At the PBE+D3(BJ) level, a V_Sn^× center in Ge5Si2Sn [No. 156] (32-atom simulation cell) shows an electronic DOS in a window of about ±0.4 eV centered on the Fermi energy of 0.236 states/eV per atom.

At the r2SCAN meta-GGA level, a Si_P center in Cl3PY2 [No. 123] (1 in every 4 substituted) shows an energy of substitution of 2.19 eV.

According to GGA-PBEsol, an Ag_Ni center in NiTi martensite (-1.5% equibiaxial strain parallel to (010), Ag doping level 12.5%) has an electronic DOS in a window of about ±0.4 eV centered on the Fermi energy of 1.036 states/eV per atom.

According to GGA-PBE, FeNi5Ga2N2 [I4/mmm] has an electronic DOS in a window of about ±0.4 eV centered on the Fermi energy of 0.497 states/eV per atom, an electron spin polarization in an energy window around E_F of -6.03 % and a maximum local spin moment of 2.018 μ_B.

According to HSE06@PBE, a two-dimensional crystal of Ga2SeTe [No. 156] (layer count 1) (remark: doubtful) has an ionisation energy of 5.79 eV.

According to PBEsol+D3(BJ), a two-dimensional crystal of 2H epsilon-gallium monoselenide (layer count 1) has an ionisation energy of 5.88 eV. In the lab, GaSe (P-6m2) shows an ionisation energy of 5.4 eV (ultraviolet photoemission in ultrahigh vacuum).

At the GGA-PBEsol level, In3AlGa2N6 (indium aluminum gallium nitride) [No. 12] (remark: doubtful: it includes the strain energy of another functional's geometry) shows an enthalpy of mixing ΔH_mix from the R-3m end members InAlN2 and InGaN2 of 3.811 meV/atom.

According to DFT-LDA, PdP2 [C2/c] has a heat of formation of -0.51 eV atom⁻¹.

According to GGA-PBEsol, the (010) surface plane of marcasite-type ruthenium ditelluride [No. 58] (16.0-Å-thick slab) has a surface energy γ of 1.17 J m-2.

At the GGA-PBE level, ZB gallium monoarsenide shows a G_VRH of 40.17 GPa, a Young's modulus (Voigt–Reuss–Hill average) of 98.55 GPa, an elastic tensor component C11 of 97.73 GPa, an elastic tensor component C12 of 41.27 GPa and an elastic tensor component C44 of 50.89 GPa. In the lab, it shows a shear modulus of 46.6 GPa, a Young's modulus of 116 GPa, a C11 of 118.8 GPa (zinc blende), a C12 of 53.8 GPa (zincblende, 300 K, recommended value) and a C44 of 59.4 GPa (zinc blende).

According to DFT-LDA, a sheet of Mn4Se3Te [Amm2] (1 layer) has an electronic DOS in a window of about ±0.2 eV centered on the Fermi energy of 0.515 states/eV per atom, an electron spin polarization in an energy window around E_F of 47.01 % and a maximum local spin moment of 1.705 μ_B.

At the DFT-LDA level, Ge3Si [No. 115] shows an elastic-constant Debye temperature T_D of 415.2 K.

According to GGA-PBE, TaVO5 [Pmn21] has an atomic volume of 13.2 Å³ per atom. As measured, TaVO5 (Pnma) has a volume of 16.19 Å³/atom (diffraction).

According to GGA-PBEsol, GaAlN2 (gallium aluminum nitride) [No. 8] has a heat of formation of -1.07 eV atom⁻¹.

At the GGA-PBE level, the (11-20) surface plane of As2In3P [No. 156] (6.4-Å-thick slab) shows an ionisation energy of 4.91 eV.

At the GGA-PBEsol level, a F_O center (next to 2 Ru and 1 W) in RuWO5 (ruthenium tungsten oxide) [No. 38] (doped with 20% fluorine) shows an electronic DOS in a window of about ±0.4 eV centered on the Fermi energy of 0.327 states/eV per atom.